Simulation summary

formula	space group	system	functional	remark	calculated least direct gap [eV]	experimental value
NaSmP₂S₆	P2₁/c	on the r2SCAN structure	r2SCANh	4f levels left out	3.87	-
KAg₂SbS₃	P1̄	on the r2SCAN structure	B3LYP	-	3.03	-
Hg₃Se₂Br₂	C2/m	-	AM05	-	1.64	band gap = 2.22 eV (direct)
chalcopyrite manganese germanium diarsenide	-	on the r2SCAN structure	r2SCAN0	-	2.74	-
Ba₂V₄Te₃O₁₈	C2/c	on the r2SCAN structure	r2SCAN0	-	5.21	-
In₂Te₃ (indium(III) telluride)	Imm2	on the r2SCAN+rVV10 structure	QSGW with the vertex	-	1.21	In2Te3 (F-43m): smallest direct gap = 1.14 eV (298 K)
cubic CsPbCl3	Pm-3m	on the r2SCAN+rVV10 structure	HSE06 hybrid DFT	-	2.65	-
perovskite terbium scandate	-	-	r2SCANh	4f levels left out	6.05	TbScO3 (Pnma): band gap = 5.61 eV (film, ellipsometry)
ErPO4	I41/amd	-	rVV10	4f levels left out	5.66	-
calciotantite (CaTa₄O₁₁)	-	on the r2SCAN structure	G0W0@r2SCAN	-	5.60	band gap = 4.5 eV (optical transmission)
Li₂MoO₃(TeO₃)	P2₁/c	-	HSEsol	-	4.33	-
K₃Cr₂P₃S₁₂	P2₁/c	on the r2SCAN+rVV10 structure	PBE0	-	3.85	-
K₃Nb₂AsSe₁₁	Cc	on the r2SCAN+rVV10 structure	HISS	-	2.30	-
hexagonal germanium dioxide	-	-	r2SCANh	-	5.34	band gap = 6.6 eV (hexagonal, quartz type)
Y₂Mo₄O₁₅	P2₁/c	on the r2SCAN structure	DD-RSH-CAM with spin-orbit coupling	-	6.67	-
Cr2(SO4)3	R-3	-	vdW-DF3-opt2	-	1.89	-